First-principles data

Formula & Symmetry & System & lab value & Functional & Calculated band gap [eV] \\
\hline
CdI2-type tin(IV) selenide & - & - & band gap = 1.2 eV (300 K, optical absorption) & HSE06+D3(BJ) & 1.19 \\
2H-ScCuO2 & P63/mmc & -1% uniaxial strain along [1-100] & unstrained ScCuO2 (phase not stated): optical gap = 3.3 eV & HSE12 & 4.09 \\
CoAuIn$_{3}$ & P3m1, #156 & P = 3 GPa & - & HSE06 & 0.00 \\
BaMn$_{2}$Bi$_{2}$O & P4/mmm, #123 & - & - & r2SCAN & 0.00 \\
Al$_{2}$PBi & I$\bar{4}$2d, #122 & [001] axis strained uniaxially by -3% & - & DSH & 1.23 \\
Rh$_{3}$NiAl$_{2}$ & P4/mmm, #123 & - & - & HSE06 & 0.00 \\
Sr$_{2}$Ru & Fm$\bar{3}$m, #225 & - & - & PBEsol+DMFT & 0.00 \\
V$_{2}$Fe & Cmcm, #63 & cell parameters taken from Ti$_{2}$Fe & - & optB88-vdW & 0.00 \\